{"compound": "α-niobium dioxide", "space_group": "No. 88", "method": "MS2", "average volume per atom [Å³ per atom]": 11.7, "observed": "volume 11.68 Å³/atom (diffraction)"}
{"compound": "L12 Pd3Sn", "space_group": "No. 221", "method": "vdW-DF2", "average volume per atom [Å³ per atom]": 18.4, "observed": "volume 15.71 Å³/atom (diffraction)"}
{"compound": "B2 RuGa", "space_group": "No. 221", "method": "r2SCANh", "average volume per atom [Å³ per atom]": 13.4, "observed": "volume 13.64 Å³/atom (diffraction)"}
{"compound": "CdCl2-type CoCl2", "space_group": "R-3m", "method": "PBEsol", "static relative permittivity": 12.6}
{"compound": "LiZnPO4", "space_group": "Cc", "method": "r2SCAN", "optical permittivity ε_opt": 2.57}
{"compound": "Pt5Se4", "space_group": "No. 14", "method": "PET-MAD (a learned potential that was trained on r2SCAN), at its own relaxed structure and not DFT's", "average volume per atom [Å³ per atom]": 18.9, "observed": "volume 18.35 Å³/atom (diffraction)"}
{"compound": "zinc-blende boron nitride", "method": "SCAN", "lattice constant a [Å]": 3.605, "observed": "a = 3.615 Å (cubic (fcc))"}
{"compound": "Ce3Pd3Bi4", "space_group": "I-43d", "method": "AM05", "Ce spin moment [Bohr magnetons]": 0.00}
{"compound": "Mo2BC", "space_group": "Cmcm", "method": "HSE06", "average volume per atom [Å³ per atom]": 10.1}
{"compound": "orthorhombic molybdenum trioxide", "method": "PBE0", "remark": "it relaxed far from the starting structure", "maximum phonon frequency at Γ with the non-analytical term correction [cm-1]": 1105}
{"compound": "Pd2Al", "space_group": "Pnma", "method": "r2SCAN+D4", "lattice constant a [Å]": 5.399, "b lattice parameter [Å]": 4.066, "cell parameter along the c axis [Å]": 7.765}
{"compound": "K3GdF6", "space_group": "No. 14", "method": "RPBE", "remark": "the highest polar mode's", "transverse optical phonon frequency at the Γ point [cm-1]": 335}
{"compound": "CaFeSi2O6", "space_group": "C2/c", "method": "r2SCAN+rVV10, Reuss's bound, as under hydrostatic pressure", "compression modulus [GPa]": 121, "observed": "bulk modulus 120 GPa (hedenbergite, single crystal, 298 K, adiabatic)"}
{"compound": "CsCl-type CsI", "space_group": "Pm-3m", "method": "BEEF-vdW", "longitudinal elastic wave velocity [km/s]": 2.00, "shear wave velocity [km/s]": 1.16, "θ_Debye [K]": 101, "observed": "longitudinal speed of sound 2.225 km/s (CsCl type, 286 K, Hill average of single-crystal elastic constants, ultrasonic pulse), transverse speed of sound 1.267 km/s (CsCl structure, polycrystal, derived from elastic constants and density, VRH average), Debye temperature 126.2 K (CsCl structure, from elastic constants, near 0 K)"}
{"compound": "NaBaP3O9", "space_group": "No. 19", "method": "HSE06", "computed electronic band gap [eV]": 7.38}
{"compound": "cubic Laves phase HfV2", "method": "LDA", "lattice constant a [Å]": 7.133, "observed": "a = 7.386 Å (cubic)"}
{"compound": "NaCl-type lithium hydride", "method": "PBE0", "compression modulus [GPa]": 37, "observed": "bulk modulus 33.8 GPa (polycrystal, 298 K, isothermal, 6Li isotope, Murnaghan fit, static compression)"}
{"compound": "Cu2NiSn", "space_group": "Fm-3m", "method": "revPBE", "average volume per atom [Å³ per atom]": 14.4, "observed": "volume 13.26 Å³/atom (diffraction)"}
{"compound": "LiSrBO3", "space_group": "No. 14", "method": "SCAN", "E_form [eV/atom]": -2.88}
{"compound": "ZnCr2O4", "space_group": "Fd-3m", "method": "PBE", "average volume per atom [Å³ per atom]": 10.5, "observed": "volume 10.32 Å³/atom (298 K, diffraction)"}
{"compound": "calcite-type vanadium borate", "method": "LDA", "E_form [eV/atom]": -2.60}
{"compound": "UAs2", "space_group": "P4/nmm", "method": "optB88-vdW", "average volume per atom [Å³ per atom]": 21.4, "observed": "volume 21.15 Å³/atom (diffraction)"}
{"compound": "β-manganese sulfide", "space_group": "No. 216", "method": "PBE0", "computed electronic band gap [eV]": 4.22}
{"compound": "Ba4Ga4SnSe12", "space_group": "No. 114", "method": "HSE06", "computed electronic band gap [eV]": 2.41, "observed": "band gap 2.16 eV (tetragonal)"}